DFT results

When Ba₂SrPt₃Sb₃ (101̄0) (R32, no. 155) (film thickness 4.5 Å) is calculated with DFT-PBEsol, the surface energy σ is 0.6 J/m2.

We ran DFT-PBE on Br_Se in PdTeSe (P3m1, no. 156) (site fraction 1/9) and found that its length of lattice vector a is 3.959 Å, its unit cell dimension c is 5.082 Å, its average distance from the impurity site to the 3 nearest atoms is 2.744 Å and its lattice volume change on a per-atom basis is 1.678 %.

We ran PBE+rVV10L on HgSiCSe (R3m, no. 160) and found that its density of electronic states g(E) within roughly 0.2 eV on either side of the Fermi level is 0.350 states/eV per atom and its average band velocity magnitude at E_F is 3.549 10⁵ m/s.

When a sheet of 1T-hafnium diselenide (5-layer slab) is calculated with PBE+D3(BJ), the EA is 5.1 eV.

When a sheet of WMoSe₂STe is calculated with DFT-PBEsol (remark: doubtful), the ionization potential is 5.6 eV.

When GeSiO₄ (110) (C222₁, no. 20) (film thickness 15.2 Å) is calculated with HSE06@PBE, the ionization potential is 9.6 eV.

When a sheet of rhombohedral chromium(III) chloride (2-layer slab) is calculated with rev-vdW-DF2, the computed electronic band gap is 1.7 eV. In experiments on CrCl3 (2D monolayer of edge-sharing CrCl6 octahedra, R-3), the band gap is 2.68 eV (monolayer, film, 4.3 K, scanning tunnelling spectroscopy).

We ran DFT-PBEsol on Zn_Al (site 2 of 2) in GaAlN₂ (P3m1, no. 156) (site fraction 1/8) and found that its length of lattice vector a is 3.149 Å, its unit cell dimension c is 10.25 Å, its average distance from the impurity site to the 4 nearest atoms is 2.001 Å and its lattice volume change on a per-atom basis is 0.855 %.

When L10 AgPd (P4/mmm, no. 123) is calculated with revTPSS, the density of electronic states g(E) within roughly 0.4 eV on either side of the Fermi level is 0.534 states/eV per atom, the direction-averaged Drude plasma frequency is 6.949 eV, the Drude plasma frequency for light polarized in the basal plane is 7.165 eV, the Drude plasma frequency for light polarized along c is 6.497 eV, the direction-averaged ρλ is 9.076 10⁻¹⁶ Ω m² and the (ρλ)_ab is 8.158 10⁻¹⁶ Ω m².

We ran DFT (LDA) on L10 MnGa (110) (film thickness 3.8 Å) and found that its density of electronic states g(E) within roughly 0.2 eV on either side of the Fermi level is 1.098 states/eV per atom, its spin polarisation near the Fermi level is -67.37 % and its largest local spin magnetic moment μ_spin is 3.569 μ_B.

When Ge_C in Sr₂Sc₂CAs₂ (P6̄m2, no. 187) (site fraction 1/4) is calculated with DFT (LDA) (remark: doubtful: it includes the strain energy of another functional's geometry), the ΔE_sub is -1.6 eV.

We ran PET-OMat-S (machine-learned potential) on the (001) surface of Cu (Fm-3m) (3.6 Å film) and found that its surface energy σ is 1.6 J/m2. In experiments on Cu (Fm-3m), the mean surface energy is 1.72 J/m² (at melting point).